- Ti3Pt3Sn2Si (P3m1): WC (remark: doubtful: it includes the strain energy of another functional's geometry) formation energy from the elements -0.87 eV/atom
- beta-GaS, uniaxial strain ε = -2.25% along [0001]: r2SCAN+D3(BJ) average volume per atom 21.0 A^3/atom; vs experiment: unstrained GaS (P63/mmc): volume = 21.57 Å³/atom (diffraction)
- KAgC$_2$ (P4/mmm, no. 123), under biaxial strain of -1.5% in the (110) plane: PBEsol E(ε) − E(0) 6.237 meV atom⁻¹, mean in-plane normal stress in the tension-positive convention -2.958 GPa
- PtAu3 (P4/mmm): LDA average volume per atom 16.0 A^3/atom
- Nb4Rh4SbAs3 (P-43m): PBEsol Hill-averaged shear modulus G$_H$ 24.41 GPa, E$_{Hill}$ 70.06 GPa, single-crystal elastic constant C11 203.7 GPa, single-crystal elastic constant C12 168.0 GPa, single-crystal elastic constant C44 30.12 GPa, ν$_{VRH}$ 0.435
- ordered Sr$_{0.75}$Ca$_{0.25}$Se (Pm$\bar{3}$m, no. 221): PBEsol incompressibility 47 GPa
- ZnGaAlSeTe3 (P1): PBEsol total (electronic + ionic) dielectric constant 11.8
- AgHgPS$_4$ (Pc, no. 7): PBEsol incompressibility 35 GPa
- ordered YRuGe$_{0.5}$Si$_{0.5}$ (P4mm, no. 99), pressurized to 4 GPa: PBEsol electronic density of states near the Fermi level (within about 0.2 eV) 0.705 states/eV per atom
- Ga5Al3P8 (P3m1): GFN1-xTB (tight binding) (remark: without LO-TO splitting) highest optical phonon frequency at Γ 399 cm⁻¹
- ZnInAsTe (R3m, no. 160): HSE06 theoretical band gap 0.91 eV
- LaRuGa$_5$ (P4/mmm, no. 123): PBEsol formation energy from the elements -0.47 eV/atom
- Li$_2$ZnPbO$_4$ (I$\bar{4}$2m, no. 121): PBEsol single-crystal elastic constant C13 67.66 GPa, single-crystal elastic constant C33 69.21 GPa, single-crystal elastic constant C44 45.46 GPa, ν$_{VRH}$ 0.334, longitudinal wave speed c$_L$ in a polycrystal 4.369 km s⁻¹, transverse sound velocity v$_t$ of the polycrystalline aggregate 2.181 km s⁻¹
- AgTlS2 (P-4m2): MACE-MPA-0+D3(BJ) (machine-learned potential) formation energy from the elements -0.19 eV/atom
- HfPtGa (P$\bar{6}$m2, no. 187): LDA formation energy from the elements -0.92 eV/atom
- 2H-WTe$_2$, under biaxial strain of +1.6% in the (0001) plane: LDA E(ε) − E(0) 6.797 meV atom⁻¹, mean in-plane normal stress in the tension-positive convention 2.779 GPa
- AgInGeTe$_2$S$_2$ (C2, no. 5): r²SCAN incompressibility 29 GPa
- Ga$_2$AlAsSe$_2$S (Cm, no. 8): PBEsol (remark: doubtful) average ε$_∞$ 7.998, long-wavelength refractive index n$_∞$ averaged over polarisation directions 2.828
- AlScZr$_2$ (P4mm, no. 99): r²SCAN average volume per atom 21.6 A^3/atom
- In4GaP5 (I-4), -3% uniaxial strain along [100]: MACE-MPA-0 (machine-learned potential) lowest Γ-point phonon frequency excluding acoustic modes (imaginary reported as negative) 74.04 cm⁻¹
- Pb4CdSnSe6 (P-3m1): PET-MAD-S 1.6 (machine-learned potential) single-crystal elastic constant C44 29.85 GPa, ν$_{VRH}$ 0.318, longitudinal wave speed c$_L$ in a polycrystal 3.216 km s⁻¹, transverse sound velocity v$_t$ of the polycrystalline aggregate 1.662 km s⁻¹, Θ$_D$ (elastic) 182.3 K
- BaLaSi$_2$Ge$_2$ (P$\bar{3}$m1, no. 164), fixed BaLaAl$_2$Ge$_2$ cell: AM05 electronic density of states near the Fermi level (within about 0.2 eV) 0.532 states/eV per atom
- Sr$_2$GeO$_4$ (P2$_1$/m, no. 11), pressurized to 4 GPa: r2SCANh theoretical band gap 5.51 eV
- Ca$_6$Cu$_2$AuBi$_3$ (Immm, no. 71): PBEsol formation energy from the elements -0.59 eV/atom
- In$_4$Al$_2$AsSb$_5$ (P3m1, no. 156): AM05 formation energy from the elements -0.10 eV/atom
- TiCoRhCu (F$\bar{4}$3m, no. 216): r²SCAN formation energy from the elements -0.31 eV/atom
- TiMoN$_2$ (Pnnm, no. 58): PBEsol (remark: without LO-TO splitting) highest optical phonon frequency at Γ 647 cm⁻¹
- Mg$_3$N$_2$ (P6$_3$/mmc, no. 194), under biaxial strain of -2.25% in the (0001) plane: r²SCAN average volume per atom 12.1 A^3/atom
- LaLuS3 (Pnma): r²SCAN formation energy from the elements -2.47 eV/atom
- Ba$_2$GaBiO$_6$ (Fm$\bar{3}$m, no. 225): vdW-DF2 average volume per atom 15.5 A^3/atom
- Sc$_4$GaAlN$_6$ (Amm2, no. 38), fixed Sc$_4$InAlN$_6$ cell: PBEsol theoretical minimum direct band gap 0.657 eV
- wurtzite ZnS (P6$_3$mc, no. 186), uniaxial strain ε = -3% along [1$\bar{1}$00]: M05-2X theoretical band gap 5.73 eV; vs experiment: unstrained ZnS (2H, P63mc): band gap = 3.91 eV (2 K, gap at Gamma)